Calculated properties

1. ordered MoS0.5Se1.5 (P-6m2, No. 187): r2SCAN+rVV10 calculated widest gap near the Fermi level 0.484 eV, calculated gap between filled and empty levels 0.484 eV
2. ZrSSe (Imma, No. 74), neutral Se vacancy (V_Se), 24-atom cell: DFT-PBEsol calculated widest gap near the Fermi level 0.591 eV, calculated gap between filled and empty levels 0.000 eV; vs experiment: undoped ZrSSe (alloy, P-3m1): band gap = 1.32 eV (optical absorption)
3. 6H-ZnS (P63mc): HSE06+D3(BJ) calculated widest gap near the Fermi level 3.428 eV, calculated gap between filled and empty levels 3.428 eV; vs experiment: band gap = 3.84 eV (6H)
4. LiRhO2 (I41/amd, No. 141), Cd on the Li site (Cd_Li), 1 in 8: DFT-HSE06 calculated widest gap near the Fermi level 2.165 eV, calculated gap between filled and empty levels 0.000 eV
5. Ge2Si (I-4m2, No. 119): DFT-r2SCAN calculated widest gap near the Fermi level 0.718 eV, calculated gap between filled and empty levels 0.718 eV
6. AlN, neutral Al vacancy (V_Al) in a sheet, 32-atom cell: HSE03 (remark: doubtful) calculated widest gap near the Fermi level 1.611 eV
7. ordered WSe0.5Te1.5 (P3m1, No. 156), I on the Te site (I_Te) (site 3 of 3), 1 in 12: DFT-r2SCAN calculated widest gap near the Fermi level 0.550 eV, calculated gap between filled and empty levels 0.000 eV
8. Pb7S6Se (C2/m), neutral S vacancy (site 2 of 3), 28-atom cell: HSE06@PBE calculated widest gap near the Fermi level 0.580 eV, calculated gap between filled and empty levels 0.580 eV
9. KO3Br (R3m, No. 160), Ba on the K site (Ba_K), 25% Ba: DFT-PBEsol calculated widest gap near the Fermi level 2.836 eV, calculated gap between filled and empty levels 0.000 eV
10. InGaO3 (R3c, No. 161), neutral Ga vacancy (V_Ga), 40-atom cell: PBE+D3(BJ) calculated widest gap near the Fermi level 1.495 eV, calculated gap between filled and empty levels 0.000 eV; vs experiment: undoped InGaO3 (β-Ga2O3 type, C2/m): band gap = 3.3 eV (approximate)
11. ordered CaTe0.75Se0.25 (Pm-3m, No. 221), S on the Se site (S_Se), 1 in 4: HSE06@PBE calculated widest gap near the Fermi level 2.481 eV, calculated gap between filled and empty levels 2.481 eV
12. wurtzite LiI, Te on the I site (Te_I), 1 in 18: B3LYP calculated widest gap near the Fermi level 3.271 eV, calculated gap between filled and empty levels 1.820 eV, net spin moment of the cell 1 μB, largest spin moment on one atom 0.445 μB; vs experiment: LiI (P63mc): optical gap = 6.12 eV (film, exciton spectrum)
13. ordered CdSe0.2Te0.8 (R3m, No. 160): DFT-HSE06 calculated widest gap near the Fermi level 1.151 eV, calculated gap between filled and empty levels 1.151 eV; vs experiment: CdSe0.2Te0.8 (alloy, F-43m): band gap = 1.43 eV (photoluminescence)
14. InGa2Al3N6 (Cm, No. 8), neutral Ga antisite on the Al site (Ga_Al) (site 1 of 3), 36-atom cell: PBE0@PBE calculated widest gap near the Fermi level 3.779 eV, calculated gap between filled and empty levels 3.779 eV
15. schafarzikite-type NiSb2O4: PBEsol0 (remark: not the ground state) calculated widest gap near the Fermi level 3.100 eV, calculated gap between filled and empty levels 3.100 eV, largest spin moment on one atom 1.699 μB
16. W3S4Se2 (Cm), neutral W-on-Se antisite (site 2 of 2), 27-atom cell: r2SCAN0 (remark: doubtful) calculated widest gap near the Fermi level 2.080 eV